DFT results

* CdBe₂S₂Se in Imm2, uniaxially strained by -0.8% along [100]: DFT-PBEsol mean atomic volume 17.8 Å3/atom
* Ti₃In₃Al₂ in P6̄2m: DFT-r2SCAN E_form -0.27 eV atom⁻¹
* CaPdAuGa₂ in I4̄m2: r²SCAN-L density of states within about 0.2 eV of the Fermi energy 0.436 states/eV per atom
* Sr₄Au₂AsP in P2/m: DFT-r2SCAN (remark: doubtful) CBM effective mass 0.26 m0
* ScGaAl2N4 in Cmmm, +2.4% uniaxial strain along [100]: TM calculated minimum vertical band gap 2.179 eV
* Sr₂PtO₄ in Imma, constrained to the Ca₂PtO₄ lattice: HSE12 calculated minimum vertical band gap 3.605 eV
* CsKAsH in P3m1: DFT-PBEsol C44 3.52 GPa
* LaIrRh in Imma: DFT-HSE06 softest optical mode frequency at q = 0 (negative if unstable) 50.07 cm-1
* Cu₂HgTiS₄ in I4̄2m: r²SCAN+rVV10 mean atomic volume 20.0 Å3/atom
* Sr5CaAg4Zn2 in C2/m: DFT-PBEsol mean atomic volume 27.5 Å3/atom
* Tl2GeS in I-42d: DFT-HSE06 E_form 0.05 eV atom⁻¹
* V₂SiMoC₄ in P3m1: DFT-HSE06 mean atomic volume 11.3 Å3/atom
* Ni₃In₂Se₂ shandite, P = 16 GPa: DFT-r2SCAN density of states within about 0.2 eV of the Fermi energy 0.448 states/eV per atom
* Ga2Al5InN8 in Pm: optB86b-vdW CBM effective mass 0.26 m0
* delafossite CuGaO₂, P = 7.5 GPa: DFT-r2SCAN (remark: without LO-TO splitting) highest phonon wavenumber at q = 0 (without LO–TO splitting) 762 cm-1; vs observed: CuGaO2 (rhombohedral delafossite, R-3m) at ambient pressure: highest zone-centre phonon = 729 cm⁻¹ (Raman spectroscopy)
* In₃GaP₂As₂ in Amm2: DFT-r2SCAN softest optical mode frequency at q = 0 (negative if unstable) 47.43 cm-1
* Al₅N₂As₃ in Imm2: rev-vdW-DF2 density of states within about 0.2 eV of the Fermi energy 0.051 states/eV per atom
* Hf₂ZnGa in Fm3̄m: vdW-DF3-opt2 mean atomic volume 17.7 Å3/atom
* Re₄S₄Te₃Se in R3m: DFT-r2SCAN mean atomic volume 21.0 Å3/atom
* GaAuBi₂ in R3m: vdW-DF C13 30.05 GPa, C33 49.73 GPa, C44 2.51 GPa, Poisson's ratio (Hill) 0.443, polycrystalline longitudinal elastic wave velocity vl 2.219 km/s, polycrystalline shear wave velocity 0.712 km/s
* Ga2TeS in C2/m: r²SCAN+D3(BJ) E_form -0.58 eV atom⁻¹
* K₅AuAs₂ in R3̄m, constrained to the K₅AuP₂ lattice: DFT-HSE06 calculated electronic band gap 1.64 eV
* MgZn₂SSe₂ in I4̄m2: GLLB-SC calculated minimum vertical band gap 3.421 eV
* Ag₃BiTe₄ in C2/m: MACE-MPA-0 (machine-learned potential) (remark: without LO-TO splitting) highest phonon wavenumber at q = 0 (without LO–TO splitting) 148 cm-1
* Zr₃Ir₂NiZnAl₂ in Amm2: DFT-HSE06 density of states within about 0.2 eV of the Fermi energy 0.446 states/eV per atom
* NiTi in P2₁/m, +2% [100] uniaxial strain, lateral dimensions fixed: HISS density of states within about 0.2 eV of the Fermi energy 0.282 states/eV per atom, average vF 4.285 10⁵ m/s, E_strained − E_unstrained 4.375 meV per atom, σ_uniaxial (tensile > 0) 5.054 GPa
* theta-MnN in I4/mmm, +3% [110] uniaxial strain, lateral dimensions fixed: DFT-HSE06 density of states within about 0.4 eV of the Fermi energy 0.209 states/eV per atom, highest spin moment of any atom 3.765 Bohr magnetons, E_strained − E_unstrained 8.661 meV per atom, σ_uniaxial (tensile > 0) 8.447 GPa; vs observed: unstrained MnN (theta-MnN, tetragonally distorted NaCl type, I4/mmm): ordered moment = 3.3 μB (for Mn, 300 K, neutron powder diffraction)
* CsLuSTe in R3m: PET-OMat-S (machine-learned potential) VRH shear modulus G 20.85 GPa, Young's modulus (Voigt–Reuss–Hill average) 51.99 GPa, C11 62.93 GPa, C12 18.50 GPa, C13 19.09 GPa, C33 68.93 GPa
* CsBeP in P4/nmm: DFT-HSE06 calculated electronic band gap 1.06 eV
* In₆Te₃Se₂S in P1: optB86b-vdW (remark: doubtful: it includes the strain energy of another functional's geometry) E_form -0.38 eV atom⁻¹
* Ga₂AlN₃ in P3m1, P = 20 GPa: DFT-PBEsol calculated minimum vertical band gap 2.879 eV; vs observed: Ga2AlN3 (alloy, P63mc): band gap = 4.09 eV (film, photoluminescence peak)
* CsPb₂F₅ in I4/mmm, uniaxially strained by +1.6% along [100]: LDA (VWN) calculated minimum vertical band gap 3.529 eV